tetragonal PbTiO3 (uniaxial [110] strain of +2.4%, laterally clamped) was studied in HSE06, where its theoretical energy gap equals 2.91 eV.
Within LDA, ZnCdSe2 in P3m1, trigonal is found to have a theoretical energy gap of 0.49 eV. In the lab, ZnCdSe2 (alloy, F-43m) shows a band gap of 2.1 eV (experimental value quoted from Adachi's 2009 compilation).
Bi2O3 in Fd-3m, cubic (+1% (111) biaxial strain) was studied in rev-vdW-DF2, where its theoretical energy gap equals 2.38 eV. Experiment gives unstrained Bi2O3 (α, monoclinic, P21/c) a band gap of 2.8 eV.
Within PBE+D3, SnS2 in I-42d, tetragonal is found to have a theoretical energy gap of 1.68 eV. As measured, SnS2 (CdI2 type, P-3m1) has a band gap of 2.22 eV (single crystal, 300 K, indirect, allowed transitions, optical absorption).
Within PBE, Zr2CoAuSn2 in R3m, rhombohedral (using the Zr2IrAuSn2 cell parameters) is found to have a theoretical energy gap of 0.84 eV.
Within HSE06@PBE, SnSi5C6 in C2, monoclinic (external pressure of 20 GPa) is found to have a theoretical energy gap of 2.28 eV.
Al2NP in R3m, rhombohedral (using the Ga2NP cell parameters) was studied in PBEsol, where its theoretical energy gap equals 0.00 eV.
Rb2MnF6 in Fm-3m was studied in optB88-vdW+U, where its theoretical energy gap equals 3.67 eV.
Within PBEsol, CaZr4O8 in R-3m, rhombohedral is found to have a theoretical energy gap of 0.00 eV.
Sc2O3 in R-3c, rhombohedral was studied in PBE, where its theoretical energy gap equals 4.28 eV. When Sc2O3 (Ia-3) is measured, the band gap is 6.0 eV (approximate).
Within PBE, K2PtC2 in P-3m1, trigonal (+1% uniaxial deformation along [11-20]) is found to have a theoretical energy gap of 0.91 eV.
Within HSE06@PBE, W2Mo2SSe7 in Pm (+3% biaxial strain in the (001) plane) is found to have a theoretical energy gap of 1.10 eV.
Ag3Br2I in I4/mmm, tetragonal was studied in HSE06@PBE, where its theoretical energy gap equals 1.61 eV.
tetragonal ZrO2 (+1.2% uniaxial deformation along [110]) was studied in LDA, where its theoretical energy gap equals 3.84 eV. When unstrained ZrO2 (tetragonal, P42/nmc) is measured, the band gap is 5.8 eV.
Within HSE06, PbAs2Se2Te2 in R-3m, rhombohedral (using the PbAs2S2Te2 cell parameters) is found to have a theoretical energy gap of 0.48 eV.
LaScO3 in P3m1, trigonal (using the LaLuO3 cell parameters) was studied in HSEsol, where its theoretical energy gap equals 4.17 eV. When unstrained LaScO3 (Pnma) is measured, the band gap is 6.0 eV (onset of optical conductivity).
Within PBEsol, Ta3NbO10 in Pm, monoclinic (external pressure of 5 GPa) is found to have a theoretical energy gap of 2.05 eV.
Within r2SCAN+rVV10, Pb2NbSnO6 in P4/mmm is found to have a theoretical energy gap of 0.00 eV.
Ba2ZrTiO6 in Fm-3m, cubic was studied in HSEsol, where its theoretical energy gap equals 3.71 eV. Experiment gives Ba2ZrTiO6 (alloy, Pm-3m) a band gap of 3.3 eV (diffuse reflectance).
Within PBE0, KBa2PCl2 in P-6m2, hexagonal is found to have a theoretical energy gap of 2.72 eV.
As4S3Te3 in Immm, orthorhombic was studied in LDA, where its theoretical energy gap equals 0.00 eV.
Within TPSS, KCuTiN2 in P-4m2, tetragonal (+1% (001) biaxial strain) is found to have a theoretical energy gap of 1.07 eV.
rutile (TiO2) (+3% (100) biaxial strain) was studied in PBE0, where its theoretical energy gap equals 4.02 eV. Experiment gives unstrained TiO2 (rutile, P42/mnm) a band gap of 3.03 eV.
Within PBEsol, TlH2F in P4/mmm, tetragonal is found to have a theoretical energy gap of 0.00 eV.